rhombohedral chromium(III) bromide | r²SCAN0 | cell length a 6.371 Å | c-axis length 19.252 Å; vs lab value: a = 6.26 Å (hR8)
Ba2YInTe5 (Cmc21) | HSEsol | cell volume per atom 35.3 Å³ per atom; vs lab value: volume 35.49 Å³/atom (153 K, diffraction)
UN (Fm-3m) | r²SCAN0 | cell length a 4.966 Å; vs lab value: a = 4.89 Å (rocksalt, 300 K)
CuAl2-type NiZr$_{2}$ | HSE06+D3 | cell length a 6.330 Å | c-axis length 5.170 Å; vs lab value: a = 6.483, c = 5.267 Å (CuAl2 (C16) type, 298 K)
C15 Ru$_{2}$La (Fd$\bar{3}$m, No. 227) | rev-vdW-DF2 | formation energy per atom -0.11 eV/atom
rhombohedral rubidium chlorate (R3m, No. 160) | rVV10 | formation energy per atom -0.84 eV/atom; vs lab value: formation enthalpy -403 kJ/mol (at 298 K, from a table of recommended values)
NaCeP2Se6 (P21/c) | r²SCAN+D4 | cell volume per atom 25.4 Å³ per atom; vs lab value: volume 25.52 Å³/atom (293 K, diffraction)
manganosite (manganese monoxide) | r²SCAN | formation energy per atom -1.87 eV/atom; vs lab value: formation enthalpy -385.1 kJ/mol (cubic, 298 K)
monoclinic In$_{2}$Li$_{2}$GeSe$_{6}$ (Cc, No. 9) | GGA-PBEsol | calculated direct band gap 1.17 eV; vs lab value: band gap 2.3 eV (powder)
marshite (copper iodide) | BEEF-vdW | polycrystalline shear modulus G 13.2 GPa | polycrystalline Young's modulus E 34.9 GPa | Poisson's ratio of a randomly oriented polycrystal 0.321 | single-crystal elastic constant C11 42.6 GPa | single-crystal elastic constant C12 27.5 GPa | single-crystal elastic constant C13 27.5 GPa; vs lab value: C11 45.1 GPa (sphalerite), C12 30.7 GPa (sphalerite)
W (Im-3m) | optB86b-vdW | B$_{0}$ 319 GPa; vs lab value: bulk modulus 323.2 GPa (bcc)
rhombohedral Sn$_{4}$As$_{3}$ (R$\bar{3}$m, No. 166) | LAK | formation energy per atom 0.08 eV/atom
tetragonal Ti$_{2}$Na$_{2}$As$_{2}$O (I4/mmm, No. 139) | HSEsol | site-resolved spin magnetic moment of Ti 0.52 Bohr magnetons
L12 Pt$_{3}$Sc | PBE0 | cell volume per atom 15.7 Å³ per atom; vs lab value: volume 15.45 Å³/atom (diffraction)
rock-salt EuS (Fm-3m) | optB86b-vdW (remark: the same as its TO mode, since it is a metal in this method) | longitudinal-optical (LO) phonon frequency at the Brillouin zone center 214 1/cm; vs lab value: zone-centre LO phonon 33 meV, or 266 cm⁻¹ (approximate value)
skutterudite Ru$_{4}$PrP$_{12}$ | HSE06+D3 (remark: 4f moments left out) | magnetization M 0.00 Bohr magnetons per atom
thenardite-type cadmium orthosilicate | BLYP | polycrystalline shear modulus G 36.6 GPa | polycrystalline Young's modulus E 97.8 GPa | Poisson's ratio of a randomly oriented polycrystal 0.335 | single-crystal elastic constant C11 141 GPa | single-crystal elastic constant C12 46.7 GPa | single-crystal elastic constant C13 114 GPa
rock-salt vanadium mononitride | HSE06 | single-crystal elastic constant C33 645 GPa | single-crystal elastic constant C44 154 GPa | single-crystal elastic constant C66 154 GPa; vs lab value: VN (Fm-3m): C44 133 GPa (film, line-focus acoustic microscopy)
tetragonal SnVRh$_{2}$ (I4/mmm, No. 139) | RPBE | site-resolved spin magnetic moment of V 1.32 Bohr magnetons
monoclinic Ti$_{3}$Nd$_{2}$BaO$_{10}$ (P2$_{1}$/m, No. 11) | r²SCAN+D4 (remark: it relaxed far from the starting structure) | cell length a 7.678 Å | unit cell dimension b 7.606 Å | c-axis length 14.433 Å | unit cell parameter beta 97.59 deg
vacancy-ordered double perovskite Rb2TeBr6 (Fm-3m), on the r2SCAN+rVV10 structure | DD-RSH-CAM with spin-orbit coupling | calculated direct band gap 3.53 eV
V5Si3 (I4/mcm) | OFR2 | site-resolved spin magnetic moment of V 0.00 Bohr magnetons
3R-copper indium oxide | HSE06 (remark: the highest of several in any direction) | longitudinal-optical (LO) phonon frequency at the Brillouin zone center 721 1/cm
Na3Sn2ClF6 (R-3c), on the r2SCAN structure | PBE0 | calculated bandgap energy 4.93 eV; vs lab value: band gap 3.88 eV (UV-vis-NIR diffuse reflectance)